Calculated properties

Ta4Cu3Be2Al3 (Amm2) | PBE | volume: 13.9 Å³/atom
NiCrF6 (Pn-3) | HSE06 | volume: 12.9 Å³/atom
Th2OCl (P4/nmm) | r2SCAN+rVV10 | volume: 24.5 Å³/atom
NbBe2 (P63/mmc) | r2SCAN | volume: 11.6 Å³/atom
K2CoI3Br2 (P-4) | r2SCAN+U | volume: 43.8 Å³/atom
WZnO4 (Cmcm) | PBE | volume: 14.0 Å³/atom [experiment: WZnO4 (P2/c): volume 11.03 Å³/atom (diffraction)]
CuSrBS3 (C2/m) | r2SCAN | volume: 21.3 Å³/atom
BiCsTe4 (P4/nbm) | r2SCAN+rVV10 | volume: 38.5 Å³/atom
HgWO4 (C2/c) | r2SCAN | volume: 13.7 Å³/atom [experiment: volume 13.47 Å³/atom (295 K, diffraction)]
Ca3BiS3Br3 (R-3m) | r2SCAN+rVV10 | volume: 27.6 Å³/atom
DyAsO4 (I41/amd) | r2SCAN | volume: 13.1 Å³/atom [experiment: volume 13.10 Å³/atom (diffraction)]
NaMgF3 (R3c) | PBE0 | volume: 11.6 Å³/atom [experiment: NaMgF3 (Pnma): volume 11.15 Å³/atom (4 K, diffraction)]
BiOCl (R-3m) | r2SCAN+rVV10 | volume: 21.2 Å³/atom [experiment: BiOCl (P4/nmm): volume 18.49 Å³/atom (293 K, diffraction)]
Sc3Au2F15 (P-1) | r2SCAN+rVV10 | volume: 17.6 Å³/atom
AuCs3Se (P4/nmm) | r2SCAN+rVV10 | volume: 43.9 Å³/atom
AlCuKF6 (P4mm) | r2SCAN | volume: 13.2 Å³/atom
Pb2Cu(OH)4Cl2 (P4mm) | r2SCAN+rVV10 | volume: 14.3 Å³/atom [experiment: volume 14.63 Å³/atom (diffraction)]
La3MoSb5 (P63/mcm), no spin | r2SCAN+rVV10 | volume: 27.2 Å³/atom
Zn2RhLa (Cmcm) | r2SCAN | volume: 19.6 Å³/atom
Pb2Rb2S3 (C2/m) | PBE | volume: 37.5 Å³/atom
CaKAs (P63/mmc) | r2SCAN | volume: 27.0 Å³/atom
Pt2NaKTe4 (Cm) | PBE | volume: 30.1 Å³/atom
Ce2LaI2Br5 (I4/mmm) | HSE06 | volume: 32.6 Å³/atom
LaAg3P3O12 (Fm-3c) | r2SCAN | volume: 14.2 Å³/atom